Computed values

We ran PET-OMat-S (machine-learned potential) on AlGaN2 (R-3m) and found that its V/N is 9.1 Å³/atom.
We ran BEEF-vdW on ordered Zr0.5Ti0.5Zn2 (F-43m) ((001) biaxial strain, ε = +2.25%) and found that its V/N is 16.8 Å³/atom.
When TiO2 (titanium oxide) (P3221) is calculated with LDA, the V/N is 19.2 Å³/atom. Measurements on TiO2 (P42/mnm) find a volume of 10.39 Å³/atom (300 K, diffraction).
We ran OFR2 on Sc4As3Se (Cmmm) and found that its V/N is 20.0 Å³/atom.
When 1T-MoTe2 (P-3m1) is calculated with r2SCAN+rVV10, the V/N is 26.0 Å³/atom. As measured, MoTe2 (P63/mmc) has a volume of 24.96 Å³/atom (diffraction).
When FeB-type HfSi (at a pressure of 2.5 GPa) is calculated with r2SCAN, the V/N is 16.7 Å³/atom. Measurements on HfSi (Pnma) at ambient pressure find a volume of 16.97 Å³/atom (diffraction).
We ran MACE-MPA-0 (machine-learned potential) on Cu2Co2PtMn (P4/mmm) and found that its V/N is 12.8 Å³/atom.
When Sr3GaO (strontium gallium oxide) (Pm-3m) is calculated with TM, the V/N is 26.6 Å³/atom.
When Al2MgGeO6 (R3) is calculated with AM05, the V/N is 9.2 Å³/atom.
We ran LDA on intermetallic Mg3Sc2Ru (P4/mmm) and found that its V/N is 19.8 Å³/atom.
When Pb2Si3 (lead silicide) (R-3m) is calculated with PET-OMAD-S (machine-learned potential), the V/N is 27.4 Å³/atom.
We ran r2SCAN on KAgAlGaS4 (I-4) and found that its V/N is 23.6 Å³/atom.
When MgNb2O6 (magnesium niobium oxide) (Amm2) is calculated with HISS, the V/N is 16.9 Å³/atom. When MgNb2O6 (Pbcn) is measured, the volume is 11.31 Å³/atom (diffraction).
We ran vdW-DF-cx on intermetallic ScZr3 (P4/mmm) and found that its V/N is 22.6 Å³/atom.
When InAlGa2As4 (indium aluminum gallium arsenide) (Amm2) is calculated with WC, the V/N is 24.1 Å³/atom.
When HgBaPH (P4/nmm) is calculated with PET-MAD-S 1.6 (machine-learned potential), the V/N is 22.1 Å³/atom.
When La2PdPtIn2Ga4 (C222) is calculated with HISS, the V/N is 20.8 Å³/atom.
When Al3In2As2Sb3 (R3m) is calculated with SevenNet-0 (machine-learned potential), the V/N is 30.0 Å³/atom.
When Mg4SnTe5 (Immm) is calculated with PBEsol, the V/N is 27.0 Å³/atom.
When SnO2 (tin oxide) (C2/m) is calculated with r2SCAN+rVV10+SOC, the V/N is 13.9 Å³/atom. In experiments on SnO2 (P42/mnm), the volume is 11.91 Å³/atom (diffraction).
We ran PET-OMat-S (machine-learned potential) on MnOsAl (P4/nmm) (+1% uniaxial strain along [100]) and found that its V/N is 12.9 Å³/atom.
When intermetallic MgTiRhIn (F-43m) is calculated with LDA, the V/N is 15.8 Å³/atom.
We ran PBEsol on KYIn2I5Cl (P1) and found that its V/N is 42.2 Å³/atom.
We ran PET-MAD-S 1.6 (machine-learned potential) on CdMgSi2As4 (I-4) (-2.4% axial strain in the [110] direction) and found that its V/N is 23.5 Å³/atom.
When Ag2HgI4 (silver mercury iodide) (P-42m) is calculated with LDA, the V/N is 34.3 Å³/atom. Experimentally, it has a volume of 36.41 Å³/atom (diffraction).
When SnCd2Te2Se2 (P2) (at a pressure of 6 GPa) is calculated with r2SCAN, the V/N is 28.3 Å³/atom.
We ran SG4 on KGeBi (R3m) and found that its V/N is 33.4 Å³/atom.
When Sr2PtZnN (strontium platinum zinc nitride) (P4/mmm) is calculated with PET-OMat-S (machine-learned potential), the V/N is 23.1 Å³/atom.
When HgCu2GeS2Te2 (Fmm2) ((010) biaxial strain, ε = -0.8%) is calculated with PET-OMat-S (machine-learned potential), the V/N is 24.6 Å³/atom.
We ran HSE06 on YHOSe (P21/m) and found that its V/N is 16.8 Å³/atom.
When CuGaC4P2N2 (Cmm2) is calculated with r2SCAN+D3(BJ)-ATM (remark: doubtful: it relaxed to a cell whose proportions differ from the given one's by over 8%), the V/N is 23.1 Å³/atom.
We ran HSE06 on AlB3PAs3 (Pm) and found that its V/N is 15.2 Å³/atom.